Simulation summary

| formula | symmetry | system | theory | remark | result | experiment |
|---|---|---|---|---|---|---|
| trigonal Na2 O2 Sr1 | P-3m1, trigonal | neutral Sr-site vacancy, 45-atom cell | LAK | - | calculated largest energy gap near the Fermi level 3.394 eV; calculated energy of the lowest unoccupied state relative to the highest occupied state 0.000 eV | - |
| monoclinic Ca1 O5 V2 | P2₁/m, monoclinic | Na at the Ca position, 1 in 4 | HSE | doubtful | calculated largest energy gap near the Fermi level 2.369 eV; total spin moment per cell 0.000 μB; maximum site-projected spin moment 0.999 μB | - |
| 4H-ZnS | - | - | HISS | - | calculated largest energy gap near the Fermi level 3.965 eV; calculated energy of the lowest unoccupied state relative to the highest occupied state 3.965 eV | band gap 3.85 eV (4H) |
| rhombohedral Ag2 Al1 F6 K1 | R-3, rhombohedral | - | HSE | - | calculated largest energy gap near the Fermi level 4.542 eV; calculated energy of the lowest unoccupied state relative to the highest occupied state 4.542 eV | - |
| orthorhombic Au1 Ba1 Sc1 Se3 | Cmcm, orthorhombic | - | HSE | - | calculated largest energy gap near the Fermi level 1.619 eV; calculated energy of the lowest unoccupied state relative to the highest occupied state 1.619 eV | - |
| orthorhombic Mg1 O5 Sc1 Ta1 | Amm2, orthorhombic | F at the O position (site 2 of 6), 1 in 30 | r²SCAN+rVV10 | - | calculated largest energy gap near the Fermi level 3.954 eV; calculated energy of the lowest unoccupied state relative to the highest occupied state 0.287 eV | - |
| monoclinic Ba3 O6 W1 | C2/m, monoclinic | Se at the O position (3-fold site), 1 in 24 | HSE | - | calculated largest energy gap near the Fermi level 3.543 eV; calculated energy of the lowest unoccupied state relative to the highest occupied state 3.543 eV | - |
| orthorhombic Ba1 S3 | Aea2, orthorhombic | - | HSE | - | calculated largest energy gap near the Fermi level 2.192 eV; calculated energy of the lowest unoccupied state relative to the highest occupied state 2.192 eV | Ba1 S3 (P-421m): band gap 2.51 eV (nanostructure, diffuse reflectance) |